Calculated properties

When 2H-tungsten diselenide (-0.8% biaxial strain in the (0001) plane) is calculated with PET-OMAD-S+D3(BJ) (machine-learned potential), the mean atomic volume is 19 Å³/atom. When unstrained WSe2 (P63/mmc) is measured, the volume is 20.15 Å³/atom (diffraction).
We ran WC on stannic oxide (SnO2) (P42/nmc) and found that its mean atomic volume is 11 Å³/atom. In experiments on SnO2 (P42/mnm), the volume is 11.97 Å³/atom (diffraction).
When TiVO4 (P21/m) (-1% uniaxial strain along [010]) is calculated with MACE-MPA-0+D3(BJ) (machine-learned potential), the mean atomic volume is 17 Å³/atom.
When Mg2ZnO3 (P-3m1) is calculated with PET-OMAD-S+D3(BJ) (machine-learned potential), the mean atomic volume is 9 Å³/atom.
We ran r²SCAN+SOC on AgIn (C2/m) and found that its mean atomic volume is 21 Å³/atom.
When LuAuSn (F-43m) is calculated with SCAN, the mean atomic volume is 23 Å³/atom. As measured, it has a volume of 23.58 Å³/atom (diffraction).
We ran optB88-vdW on SnGe7 (Amm2) and found that its mean atomic volume is 26 Å³/atom.
When MoIr (P-6m2) is calculated with LDA, the mean atomic volume is 14 Å³/atom. Measurements on MoIr (Pmma) find a volume of 14.64 Å³/atom (diffraction).
When WMoTe4 (P-6m2) is calculated with LDA, the mean atomic volume is 24 Å³/atom.
When boron nitride (BN) (Fmm2) (-1.2% uniaxial strain along [100]) is calculated with LDA, the mean atomic volume is 9 Å³/atom. Measurements on unstrained BN (F-43m) find a volume of 5.91 Å³/atom (diffraction).
When Y3LuO6 (R3) (+3.6% biaxial strain in the (0001) plane) is calculated with PBE, the mean atomic volume is 15 Å³/atom.
When CrFeSeTe (P3m1) is calculated with MACE-MPA-0 (machine-learned potential), the mean atomic volume is 19 Å³/atom.